Within HSE06 hybrid DFT, rhombohedral BaTiO₃ ((101̄0) plane strained biaxially by +3%) is found to have a theoretical band gap of 3.97 eV. In the lab, unstrained BaTiO3 (tetragonal, P4mm) shows a band gap of 3.2 eV (approximate).
In4NPAs2 [Amm2] was studied in GFN1-xTB (tight binding), where its volume equals 24.5 Å³/atom.
Within AK13, Mg3Zn3S5Se [P3m1] is found to have an electron effective mass of 0.40 m_e.
Within WC, BeZn₃Te₄ [P4̄3m] ((111) plane strained biaxially by +1.5%) is found to have a theoretical smallest direct gap of 1.432 eV.
SrLa₂Hg₃ [P4/mmm] (under +3% shear between [100] and [001]) was studied in r²SCAN+SOC, where its density of states within about 0.2 eV of the Fermi level equals 0.913 states/eV per atom, its energy relative to the unstrained cell equals 1.928 meV/atom and its shear stress equals 0.693 GPa.
Within TM, Ti₂Ni₂GeSi [R3m] (remark: doubtful) is found to have a hole mass (harmonic mean over directions) of 1.040 m_e.
Within BEEF-vdW, MnBeGeSiAs₄ [I4̄] is found to have a density of states within about 0.4 eV of the Fermi level of 0.134 states/eV per atom, a spin polarisation near the Fermi level of -4.38 %, a largest spin moment on one atom of 4.054 μB and an energy of mixing from Be2GeSiAs4 and Mn2GeSiAs4 in the I-4 structure of 24.02 meV/atom.
Within r²SCAN+D3(BJ), NbO [Pm3̄m] (+3% (110) biaxial strain, out-of-plane dimension fixed) is found to have a theoretical band gap of 0.00 eV. Measurements on unstrained NbO (Pm-3m) find a band gap of 0 eV (a metal, no gap).
ScGe₂ [Cmcm] (uniaxial [001] strain of +2.4%) was studied in DFT-LDA, where its volume equals 17.5 Å³/atom.
Within PET-MAD-S 1.6 (machine-learned potential), Sr2In [I4/mmm] is found to have a shear modulus (Hill average) of 13.14 GPa, a Young's modulus (Hill average) of 31.35 GPa, an elastic constant C11 of 35.81 GPa, an elastic constant C12 of 9.12 GPa, an elastic constant C13 of 11.12 GPa and an elastic constant C33 of 22.04 GPa.
Within r2SCAN meta-GGA, Ti2Nb2C3 [I4/mmm] is found to have a volume of 12.2 Å³/atom.
ZnAl3 [I4/mmm] was studied in HSE06 hybrid DFT (remark: doubtful: it includes the strain energy of another functional's geometry), where its formation energy equals 0.04 eV/atom.
Within r2SCAN meta-GGA, Rb₂HgSe [Fm3̄m] is found to have a formation energy of -0.92 eV/atom.
Cd3Zn2S4Te [R3m] was studied in r2SCAN meta-GGA, where its formation energy equals -0.78 eV/atom.
HfZrO₄ [Pc] was studied in r2SCAN meta-GGA (remark: without LO-TO splitting), where its highest zone-center phonon equals 759 cm-1.
Hf2ZrSeTe5 [P3m1] was studied in optB88-vdW, where its formation energy equals -1.01 eV/atom.
In₄GaSb₅ [I4̄] was studied in DFT (PBEsol), where its volume equals 33.3 Å³/atom.
Cs₂Zn₂SnTe₄ [C2/m] (in the unit cell of Cs₂Cd₂SnTe₄) was studied in DD-RSH-CAM, where its theoretical band gap equals 1.34 eV.
Within PET-MAD-S 1.6 (machine-learned potential), KPbSeI [R3m] (remark: without LO-TO splitting) is found to have a highest zone-center phonon of 136 cm-1.
Within r2SCAN meta-GGA, ZrScRh₁₀ [C2/m] (under uniaxial strain of -2.25% in the [100] direction, other dimensions fixed) is found to have a mean distance to the nearest neighbour of 2.668 Å, a shortest distance from Zr to its first shell of neighbours of 2.697 Å and a longest distance from Zr to its first shell of neighbours of 2.800 Å.
Within r2SCAN meta-GGA, NaLiSrSiO₄ [I4̄] (-3% (001) biaxial strain, out-of-plane dimension fixed) is found to have a mean distance to the nearest neighbour of 1.844 Å, a shortest distance from Si to its first shell of neighbours of 1.631 Å and a longest distance from Si to its first shell of neighbours of 1.631 Å.
Within DFT (PBEsol), Cd₆SeS₃Te₂ [C2] (remark: without LO-TO splitting) is found to have a highest zone-center phonon of 266 cm-1.
Within r²SCAN+D4, Mg2C [Fm-3m] (+0.75% biaxial strain in the (110) plane) is found to have a volume of 13.4 Å³/atom.
CsZnGaF₆ [P312] was studied in DFT (PBEsol), where its bulk modulus equals 37 GPa.
KLaS₂ [R3̄m] (uniaxial [11̄00] strain of +3%) was studied in PBEsol+D3 (remark: without LO-TO splitting), where its highest zone-center phonon equals 238 cm-1.
Within r2SCAN meta-GGA, AgHg₂AlSe₃S [Cm] is found to have a volume of 26.1 Å³/atom.
Within DFT-LDA, Ba₂PdAgC [P4/mmm] is found to have a volume of 25.3 Å³/atom.
Within DFT (PBEsol), CuZn₂Ga [P4/mmm] is found to have a lowest optical phonon at the zone centre (negative if imaginary) of 106.1 cm⁻¹.
Ca₃AgMg₂ [P4/mmm] (in the unit cell of Ca₃AgIn₂) was studied in r2SCAN meta-GGA, where its mean distance to the nearest neighbour equals 3.246 Å and its mean distance from the Mg site to its 14 nearest neighbours equals 3.540 Å.
Within WC, TiRh₅ [Cmmm] (under uniaxial strain of +2% in the [001] direction, other dimensions fixed) is found to have a density of states within about 0.2 eV of the Fermi level of 1.129 states/eV per atom.
Ba₂ZrS₂Te₂ [I4/mmm] was studied in r2SCAN meta-GGA (remark: doubtful: the gap is so narrow that the bands may be inverted), where its hole mass (harmonic mean over directions) equals 0.336 m_e.
Hf₃ZnAl₂ [P4/mmm] was studied in HSE06 hybrid DFT, where its volume equals 18.5 Å³/atom.